Within PBE, F substituting for N (site 2 of 4) in TaNb6N7 (space group P-6m2) (14.3% F) (remark: doubtful) is found to have a net μ_spin per cell of 0.139 μB and a maximum local spin moment of 0.062 μB. Within PBE, a neutral Cu vacancy in delafossite CuScO2 (space group R-3m) (28-atom cell, from the pure elements) (remark: doubtful: it includes the strain energy of another functional's geometry) is found to have a formation energy E_f of 1.12 eV. Within PBE, face-centered cubic cobalt is found to have a lattice constant a of 3.515 Å. When it is measured, a = 3.55 Å (fcc (β), 293 K). AgCuAl3(11-20) (space group P3m1, trigonal) (film thickness 8.4 Å) was studied in PBEsol, where its D(E) averaged from about 0.2 eV below to about 0.2 eV above EF equals 0.328 states/eV per atom. A substitutional As impurity at the S site (As_S) in Cd3S2Se (space group P-3m1, trigonal) (1/8 substitution) was studied in r²SCAN+D3(BJ), where its substitution energy equals 2.32 eV. Within PBEsol, the (010) surface of In2Ga3P2As3 (space group Imm2) (6.1 Å film) is found to have a surface formation energy of 0.73 J/m^2. In4AlP3As2(11-20) (space group R3m, rhombohedral) (film thickness 4.2 Å) was studied in PET-OMAD-S+D3(BJ) (machine-learned potential), where its surface formation energy equals 0.81 J/m^2. LiBiHfTiO6 (space group R3, rhombohedral) was studied in SevenNet-l3i5 (machine-learned potential), where its V/N equals 12.5 Å³ per atom. Within LDA, a substitutional Ga impurity at the Cd site (Ga_Cd) (next to 6 Se) in Sn2Cd2SSe3 (space group Pm, monoclinic) (doped with 12.5% gallium) is found to have a D(E) averaged from about 0.4 eV below to about 0.4 eV above EF of 0.175 states/eV per atom. α-NiS (space group P63/mmc) was studied in PBEsol, where its V/N equals 12.8 Å³ per atom. In experiments on NiS (P63/mmc), the volume is 13.60 Å³/atom (diffraction). Within vdW-DF-cx, the (001) face of ZrTiO4 (zirconium titanate) (space group P21, monoclinic) (film thickness 15.2 Å) is found to have a calculated VBM–CBM gap of 2.64 eV. Measurements on bulk ZrTiO4 (alloy, Pbcn) find a band gap of 3.65 eV (diffuse reflectance at room temperature). A two-dimensional crystal of WMoS4 (biaxial strain ε∥ = +1%) was studied in rSCAN, where its electron affinity χ equals 4.33 eV. Within HSE06@PBE, the (0001) face of low quartz (silica) (film thickness 5.5 Å) is found to have a calculated VBM–CBM gap of 5.43 eV. As measured, bulk SiO2 (quartz, P3121) has a band gap of 9.0 eV (approximate). Within PBE, TiCrO4(010) (space group Cmmm, orthorhombic) (film thickness 6.5 Å) is found to have a surface formation energy of 0.35 J/m^2. A neutral O interstitial (O_i) in SnPtSSe3 (space group Pm, monoclinic) (24-site supercell) was studied in HSE06, where its calculated width of the largest electronic gap close to EF equals 0.749 eV and its calculated electronic gap between occupied and empty levels equals 0.749 eV. Within PBEsol, Ga3AlIn2N6 (space group P31m, trigonal) is found to have a V/N of 12.5 Å³ per atom.